Computed values

| Crystal | Space group | observed | Method | Remark | Result |
|---|---|---|---|---|---|
| Ag14ZnSb | Amm2 | - | DFT-r2SCAN | - | volume 17.6 Å³ per atom |
| MgCrRu2 | P4/mmm | - | DFT-r2SCAN | - | hyperbolic spectral bandwidth Δ(ħω) 0.00 eV; average interband dielectric loss factor ε″ over the 800–2500 nm band 39 |
| Fe3Rh2 | P4/mmm | - | DFT-HSE06 | - | calculated bandgap energy 0.00 eV |
| Ag2PbF6 | P-1 | - | r²SCAN+rVV10 | - | effective mass of electrons at an angle of 3° to the crystallographic a axis 0.91 m₀; me* at 13° from the ab-plane normal 5.0 m₀; effective mass of electrons (10° from the normal to the a–c plane) 43 m₀ |
| MnAs2O4 | P42/mbc | - | r²SCAN+U | - | electron DOS mass mde 1.1 m₀; conduction-band effective DOS at 300 K 2.8e+19 cm⁻³; separation between the lowest conduction band and the next one of the same spin 0.21 eV; effective mass (holes) 5.9 m₀; hole density-of-states effective mass 15 m₀; effective density of states in the valence band at 300 K 1.5e+21 cm⁻³ |
| Mg3NiAg2 | P4/mmm | - | DFT-r2SCAN | - | volume 16.6 Å³ per atom |
| B20 RhGe | P213 | Debye temperature = 357 K (calorimetric, T^3 term of the low-temperature heat capacity) | DFT-r2SCAN | metallic, and in good metals electrons carry most of the heat | bulk-to-shear modulus ratio 1.85; longitudinal sound velocity 4.11 km/s; transverse elastic wave velocity vt 2.30 km/s; average sound velocity 2.56 km/s; θ_Debye 311 K; minimum lattice thermal conductivity κ_min 0.81 W/(m K) |
| La3TiSb5 | P63/mcm | - | r²SCAN+rVV10 | - | absolute value of the nuclear quadrupole coupling constant of titanium 21.8 MHz; position of the highest-frequency peak in the titanium NQR spectrum 4.68 MHz |